First-principles data

Q: What does HSE give for rhombohedral SrNi3 [R-3m] (remark: without LO-TO splitting)?
A: The highest zone-center phonon frequency is 196 cm⁻¹.

Q: What does HISS+SOC give for monoclinic K2GaBiO4 [P2/m] (remark: without LO-TO splitting)?
A: The highest zone-center phonon frequency is 537 cm⁻¹.

Experiment gives Si (Fd-3m) at ambient pressure a highest zone-centre phonon of 520 cm⁻¹ (Raman scattering).
Q: What does PET-OMAD-S (machine-learned potential) give for cubic silicon [Ia-3] (at 8 GPa) (remark: without LO-TO splitting)?
A: The highest zone-center phonon frequency is 525 cm⁻¹.

Q: What does GGA-PBEsol give for tetragonal BaCa2Ag [P4/mmm] (remark: without LO-TO splitting)?
A: The highest zone-center phonon frequency is 167 cm⁻¹.

Task: estimate the GGA-PBEsol result for CsBaF3 [R3c] (on the lattice of FrBaF3) (remark: without LO-TO splitting).
Answer: highest zone-center phonon frequency 364 cm⁻¹

Task: estimate the PET-OMAD-S (machine-learned potential) result for rhombohedral RbTlTe [R3m] (remark: without LO-TO splitting).
Answer: highest zone-center phonon frequency 102 cm⁻¹

In experiments on Si3N4 (P63/m) at ambient pressure, the highest zone-centre phonon is 1047 cm⁻¹ (Raman).
Q: What does r²SCAN give for beta-Si3N4 [P63/m] (at 9 GPa) (remark: without LO-TO splitting)?
A: The highest zone-center phonon frequency is 1110 cm⁻¹.

Experiment gives unstrained ZnO (P63mc) a highest zone-centre phonon of 551.7 cm⁻¹ (single crystal, 10 K, inelastic neutron scattering).
Task: estimate the GGA-PBEsol result for B3 zinc oxide (+2.4% uniaxial strain along [001], other dimensions held) (remark: without LO-TO splitting).
Answer: highest zone-center phonon frequency 373 cm⁻¹

Task: estimate the r²SCAN result for orthorhombic Ag2PdF3Br [Amm2] (remark: without LO-TO splitting).
Answer: highest zone-center phonon frequency 504 cm⁻¹

In experiments on TiO2 (rutile, P42/mnm), the highest zone-centre phonon is 826 cm⁻¹ (Raman-active B2g mode).
Task: estimate the r²SCAN result for pyrite titanium dioxide (remark: without LO-TO splitting).
Answer: highest zone-center phonon frequency 686 cm⁻¹

Q: What does r²SCAN give for B2 rhodium aluminide (+2% biaxial strain in the (111) plane, other dimensions held) (remark: without LO-TO splitting)?
A: The highest zone-center phonon frequency is 283 cm⁻¹.

Q: What does r²SCAN give for orthorhombic Ta3Sn [Cmcm] (remark: without LO-TO splitting)?
A: The highest zone-center phonon frequency is 210 cm⁻¹.

Q: What does PBEsol+D3(BJ)-ATM give for trigonal In3BN3P [P3m1] (remark: doubtful; without LO-TO splitting)?
A: The highest zone-center phonon frequency is 920 cm⁻¹.

Task: estimate the LDA result for hexagonal NaLiO2 [P6_3/mmc] (remark: without LO-TO splitting).
Answer: highest zone-center phonon frequency 908 cm⁻¹

Task: estimate the SevenNet-0 (machine-learned potential) result for cubic MnRu2Bi [Fm-3m] (remark: without LO-TO splitting).
Answer: highest zone-center phonon frequency 176 cm⁻¹

Task: estimate the GGA-PBEsol result for rhombohedral BaRhZn2 [R-3m] (remark: without LO-TO splitting).
Answer: highest zone-center phonon frequency 204 cm⁻¹

Task: estimate the MACE-MPA-0 (machine-learned potential) result for rhombohedral Ti2CuAl3 [R-3m] (remark: without LO-TO splitting).
Answer: highest zone-center phonon frequency 469 cm⁻¹

Q: What does PET-OMAD-S (machine-learned potential) give for tetragonal Zr2Ti2SnSb [I4mm] (remark: without LO-TO splitting)?
A: The highest zone-center phonon frequency is 283 cm⁻¹.

Task: estimate the r²SCAN result for orthorhombic Na3InP2 [Ibam] (-3% biaxial strain in the (001) plane, other dimensions held) (remark: without LO-TO splitting).
Answer: highest zone-center phonon frequency 306 cm⁻¹

Task: estimate the SevenNet-l3i5 (machine-learned potential) result for orthorhombic Mo2MnVPt4 [Cmmm] (on the lattice of Ta2MnVPt4) (remark: without LO-TO splitting).
Answer: highest zone-center phonon frequency 217 cm⁻¹

Task: estimate the PET-OMat-S+D3(BJ) (machine-learned potential) result for trigonal RbLiSnCl6 [P312] (+0.8% biaxial strain in the (0001) plane) (remark: without LO-TO splitting).
Answer: highest zone-center phonon frequency 310 cm⁻¹

Task: estimate the r²SCAN result for tetragonal YCo2Sn [I4/mmm] (on the lattice of YRh2Sn) (remark: without LO-TO splitting).
Answer: highest zone-center phonon frequency 211 cm⁻¹

Task: estimate the GGA-PBEsol result for rhombohedral CdHgS2 [R3m] (remark: without LO-TO splitting).
Answer: highest zone-center phonon frequency 291 cm⁻¹

Q: What does PET-OMat-S (machine-learned potential) give for ZrTa2Rh9 [P-3m1] (+1% uniaxial strain along [11-20]) (remark: without LO-TO splitting)?
A: The highest zone-center phonon frequency is 235 cm⁻¹.